DFT results

When TiMoSi (Fmmm) is calculated with DFT-LDA (remark: doubtful: it includes the strain energy of another functional's geometry), the heat of formation is -0.6 eV atom⁻¹.
When hexagonal La2Cu2GeZn (P-6m2) is calculated with PET-OMat-S (machine-learned potential), the heat of formation is -0.5 eV atom⁻¹.
When ZrTiTe4 (P2/m) (-3% uniaxial strain along [001], other dimensions held) is calculated with r2SCAN+D3(BJ), the wavenumber of the lowest-lying optical phonon at the Brillouin zone centre (negative if imaginary) is 80.04 cm-1.
We ran r2SCAN meta-GGA on orthorhombic TaNbPt (Fmmm) (at the lattice parameters of TaNbCo) and found that its electron-phonon resistivity at 300 K is 47 μΩ·cm.
When stannite Ag2ZnGeSe4 is calculated with B3PW91, the calculated energy band gap is 1.1 eV.
When tetragonal IrCu7 (P4/mmm) is calculated with DFT (PBEsol), the volume is 12 Å^3/atom.
When monoclinic ordered Sn0.25Si0.375Ge0.375 (Cm) is calculated with DFT-LDA, the isotropic aggregate V_P is 5.354 km s⁻¹, the speed of sound (shear waves, polycrystal) is 3.204 km s⁻¹ and the Θ_D (elastic) is 369.5 K.
We ran r2SCAN meta-GGA on monoclinic potassium silanide (P2_1/m) and found that its heat of formation is -0.2 eV atom⁻¹.
When triclinic Ba3As5PN8O6 (P1) is calculated with MGGAC, the m_e* is 0.47 mₑ.
When Ac4N2O2BrCl (Cm) is calculated with MACE-MPA-0 (machine-learned potential), the bulk modulus K is 55 GPa.
We ran r2SCAN meta-GGA on orthorhombic Ga3AlAsSb3 (Pmm2) ((100)-plane biaxial strain: -1.2%) and found that its wavenumber of the lowest-lying optical phonon at the Brillouin zone centre (negative if imaginary) is 56.15 cm-1.
When BaZrAs2O8 (P-3) is calculated with DFT (PBEsol), the G_Hill is 25.49 GPa, the polycrystalline Young's modulus (Hill) is 59.01 GPa, the elastic stiffness coefficient c11 is 54.30 GPa, the elastic stiffness coefficient c12 is -3.35 GPa and the elastic stiffness coefficient c13 is 28.63 GPa.
When monoclinic Mg4ZnCdS6 (C2/m) is calculated with MACE-MPA-0 (machine-learned potential), the heat of formation is -1.1 eV atom⁻¹.
When tetragonal Ca2AgCd (P4/mmm) is calculated with DFT (PBEsol), the ab-plane ρ × λ is 10.45 10⁻¹⁶ Ω m², the c-axis resistivity–mean free path product is 10.27 10⁻¹⁶ Ω m², the Poisson's ratio (Voigt–Reuss–Hill average) is 0.295, the isotropic aggregate V_P is 3.601 km s⁻¹, the speed of sound (shear waves, polycrystal) is 1.941 km s⁻¹ and the Θ_D (elastic) is 219.4 K.
When orthorhombic Cd2HgZnSTe3 (Amm2) is calculated with HSE06 hybrid DFT, the hole effective mass (harmonic mean over directions) is 0.184 mₑ and the alloy formation enthalpy from the Amm2 parent compounds Cd3ZnSTe3 and Hg3ZnSTe3 is -9.283 meV/atom.
We ran r2SCAN+rVV10 on trigonal Mg2Al2Te4Se (P-3m1) (+1% uniaxial deformation along [1-100], cell otherwise fixed) and found that its strain-induced change in total energy is 0.669 meV/atom and its uniaxial stress (tension positive) is 0.751 GPa.
When trigonal TaNbMo2C2 (P3m1) is calculated with DFT (PBEsol), the DOS within ~0.2 eV of E_F is 0.354 states/eV per atom, the G_Hill is 154.5 GPa, the polycrystalline Young's modulus (Hill) is 388.9 GPa, the elastic stiffness coefficient c11 is 503.2 GPa, the elastic stiffness coefficient c12 is 131.2 GPa and the elastic stiffness coefficient c13 is 163.6 GPa.
When LaZn3In (I4mm) is calculated with r2SCAN meta-GGA, the bulk modulus K is 71 GPa.
When orthorhombic Zr2Ti2CoIrSi4 (C222) is calculated with DFT-LDA, the DOS within ~0.2 eV of E_F is 0.886 states/eV per atom, the spin polarization near the Fermi level is 1.53 % and the largest on-site spin moment is 0.253 μB.
We ran r2SCAN meta-GGA on rhombohedral ordered MgS0.75Te0.25 (R3m) and found that its wavenumber of the lowest-lying optical phonon at the Brillouin zone centre (negative if imaginary) is 41.16 cm-1.
We ran OFR2 on MAX-phase Mo2GaC (uniaxial [1-100] strain of +2%) and found that its calculated energy band gap is 0.0 eV. Experiment gives unstrained Mo2GaC (P63/mmc) a band gap of 0 eV (a metal, no gap).
We ran HSE06 hybrid DFT on orthorhombic MnAlF5 (Immm) (remark: without LO-TO splitting) and found that its highest-frequency Γ mode without LO–TO splitting is 655 cm-1.
When tetragonal ordered InP0.5Sb0.5 (I-42d) is calculated with PET-OMat-S (machine-learned potential), the bulk modulus K is 46 GPa.
When tetragonal AgHg2GaSe4 (I-42m) is calculated with vdW-DF3-opt1, the volume is 27 Å^3/atom.